First-principles data

* Li3Hg [Fm-3m, no. 225], -0.8% biaxial strain parallel to (110): MACE-MPA-0 (machine-learned potential) atomic volume 17.4 Å³/atom [measured: unstrained Li3Hg (Fm-3m): volume = 17.65 Å³/atom (diffraction)]
* CaTiPd4P4 [C2/m, no. 12]: r²SCAN density of states within about 0.2 eV of the Fermi energy 0.388 states/eV per atom